formula, symmetry, case, lab value, functional, volume [A^3/atom]
Ti2NbAl9, C2/m, -, -, r2SCAN, 16
In₂GaN₂As, #156, -, -, optB86b-vdW, 18
elemental bismuth-IV, -, -, "Bi (R-3m): volume 35.07 Å³/atom (78 K, diffraction)", PBE+D4, 31
AgH4GaO4, P2/m, at 3 GPa, -, PBE+D3(BJ), 9
ScSi₂NbO₈, #119, ε_biax = -3.6% in the (110) plane, -, r2SCAN, 10
SnSi2, Fm-3m, -, -, LAK, 23
antiperovskite SnCo₃C, -, ε_biax = -2.4% in the (001) plane, -, WC, 11
TiZrSiGe, #6, ε_biax = +1.5% in the (001) plane, -, PET-OMAD-S (machine-learned potential), 17
Ti₄Hf₄Si₅, #65, -, -, PBE, 18
CoDySi, #62, -, volume 16.86 Å³/atom (diffraction), PET-OMat-S (machine-learned potential), 17
sodium wolframate, #227, ε_biax = +0.8% in the (001) plane, "unstrained Na2WO4 (Fd-3m): volume 13.59 Å³/atom (298 K, diffraction)", MACE-MPA-0 (machine-learned potential), 14
Cd2SSe, R3m, +3% biaxial strain in the (0001) plane, -, PBEsol, 27